{"compound": "Ba2Mn2OSe2F2", "space_group": "I4/mmm", "system": "spins ferromagnetic", "method": "PBE", "largest single-site spin moment (m_max) [Bohr magnetons]": 4.582}
{"compound": "NbWCo4", "space_group": "F-43m", "system": "+3% uniaxial strain along [001]", "method": "AM05", "remark": "doubtful", "largest single-site spin moment (m_max) [Bohr magnetons]": 0.000}
{"compound": "Mg3NiGe2O8", "space_group": "P-3m1", "method": "PBE+U", "largest single-site spin moment (m_max) [Bohr magnetons]": 1.830}
{"compound": "KNiZn3F9", "space_group": "P-6c2", "method": "PBE+U", "largest single-site spin moment (m_max) [Bohr magnetons]": 1.850}
{"compound": "Li2GdIn", "space_group": "Fm-3m", "method": "SCAN", "largest single-site spin moment (m_max) [Bohr magnetons]": 6.984}
{"compound": "MnZnO2", "space_group": "Pm", "system": "on the lattice of CoZnO2", "method": "SCAN", "largest single-site spin moment (m_max) [Bohr magnetons]": 4.270}
{"compound": "CoCu3Al5", "space_group": "P2/m", "system": "at 6 GPa", "method": "PBEsol", "remark": "doubtful", "largest single-site spin moment (m_max) [Bohr magnetons]": 0.066}
{"compound": "K2AgFeF6", "space_group": "Fm-3m", "method": "PBE", "remark": "not the ground state", "largest single-site spin moment (m_max) [Bohr magnetons]": 4.114}
{"compound": "NiSnBr6", "space_group": "R3", "method": "LDA (VWN)", "largest single-site spin moment (m_max) [Bohr magnetons]": 1.324}
{"compound": "Co2Ag2AlAs", "space_group": "P3m1", "method": "PBE", "remark": "doubtful", "largest single-site spin moment (m_max) [Bohr magnetons]": 0.193}
{"compound": "YCrO3 (yttrium chromite)", "space_group": "R-3c", "system": "-1.5% biaxial strain in the (0001) plane, other dimensions held", "method": "r2SCAN", "largest single-site spin moment (m_max) [Bohr magnetons]": 2.735, "experiment": "unstrained YCrO3 (orthorhombic perovskite, Pnma): ordered moment = 2.45 μB (for Cr, 12 K, neutron powder diffraction)"}
{"compound": "NaFeO2 (sodium ferrite)", "space_group": "R-3m", "system": "spins alternating (10-11) planes", "method": "rev-vdW-DF2", "largest single-site spin moment (m_max) [Bohr magnetons]": 0.986, "experiment": "NaFeO2 (β, Pna21): ordered moment = 4.2 μB (for Fe, 290 K)"}
{"compound": "MnCl2", "system": "sheet", "method": "revPBE", "remark": "not the ground state", "largest single-site spin moment (m_max) [Bohr magnetons]": 4.604}
{"compound": "Y3NiAlS7", "space_group": "P6_3", "system": "-1% biaxial strain in the (0001) plane", "method": "PBE", "remark": "not the ground state; doubtful", "largest single-site spin moment (m_max) [Bohr magnetons]": 0.142}
{"compound": "Rb2Co3CrF12", "space_group": "C2/m", "method": "r2SCAN", "largest single-site spin moment (m_max) [Bohr magnetons]": 3.060}
{"compound": "CrHf4NbN6", "space_group": "P-3m1", "system": "-1.2% uniaxial strain along [0001]", "method": "HSEsol", "largest single-site spin moment (m_max) [Bohr magnetons]": 2.360}
{"compound": "NaNiF3", "space_group": "Cmcm", "method": "WC", "largest single-site spin moment (m_max) [Bohr magnetons]": 1.694, "experiment": "NaNiF3 (orthorhombic, Pnma): ordered moment = 2 μB (for Ni, 4.2 K)"}
{"compound": "Ag2CdVF8", "space_group": "I-4", "method": "PBE+U", "largest single-site spin moment (m_max) [Bohr magnetons]": 1.090}
{"compound": "Cu2CoSnS4 (CCoTS)", "space_group": "Fmm2", "system": "+3% uniaxial strain along [010]", "method": "PBEsol", "largest single-site spin moment (m_max) [Bohr magnetons]": 1.819, "strain energy Es [meV/atom]": 4.210, "uniaxial stress σ (positive in tension) [GPa]": 2.525}
{"compound": "ilmenite CoSnO3", "space_group": "R-3", "system": "on the lattice of MnSnO3", "method": "TASK", "largest single-site spin moment (m_max) [Bohr magnetons]": 2.698}
{"compound": "MnTiO2Br2", "space_group": "Pmm2", "system": "+2% biaxial strain in the (001) plane", "method": "rev-vdW-DF2", "largest single-site spin moment (m_max) [Bohr magnetons]": 4.306, "strain energy Es [meV/atom]": 7.371, "average of the two in-plane principal stresses (tension taken as positive) [GPa]": 3.205}
{"compound": "GdCu3In3", "space_group": "Pmmn", "method": "PBE+U", "largest single-site spin moment (m_max) [Bohr magnetons]": 6.940}
{"compound": "RbMo2NiO7", "space_group": "P2/c", "method": "PBE+U", "largest single-site spin moment (m_max) [Bohr magnetons]": 1.780}
{"compound": "Na2NiSiO4", "space_group": "Pc", "method": "r2SCAN", "largest single-site spin moment (m_max) [Bohr magnetons]": 1.690}
{"compound": "Rh2CoZn5", "space_group": "P-1", "method": "PBE", "largest single-site spin moment (m_max) [Bohr magnetons]": 0.970}
{"compound": "Ni (nickel)", "space_group": "Fm-3m", "system": "spins alternating (111) planes", "method": "PBEsol", "largest single-site spin moment (m_max) [Bohr magnetons]": 0.190, "ΔE relative to the ferromagnetic (FM) start [meV per Ni atom]": 51.26, "experiment": "Ni (Fm-3m): ordered moment = 0.62 μB (for Ni, neutron scattering)"}
{"compound": "W3ReS8", "space_group": "P-6m2", "system": "at 0.5 GPa", "method": "PBE+D3(BJ)", "remark": "doubtful", "largest single-site spin moment (m_max) [Bohr magnetons]": 0.265}
{"compound": "CoZnTe2", "space_group": "P-4m2", "system": "on the lattice of MnZnTe2", "method": "PBEsol", "largest single-site spin moment (m_max) [Bohr magnetons]": 1.869}
{"compound": "MnTi2ZrO6", "space_group": "R3", "method": "r2SCAN", "largest single-site spin moment (m_max) [Bohr magnetons]": 4.442}
{"compound": "ilmenite-type manganese metagermanate", "method": "PBE", "largest single-site spin moment (m_max) [Bohr magnetons]": 4.762, "experiment": "ordered moment = 4.6 μB (for Mn, 4.2 K, time-of-flight neutron powder diffraction)"}
{"compound": "rutile nickel(II) fluoride", "space_group": "P4_2/mnm", "method": "PBE+U", "largest single-site spin moment (m_max) [Bohr magnetons]": 1.838, "experiment": "ordered moment = 2 μB (tetragonal, for Ni, 23 K)"}
{"compound": "LiMg3Gd4Cd4", "space_group": "Amm2", "method": "PBE+U", "largest single-site spin moment (m_max) [Bohr magnetons]": 7.170}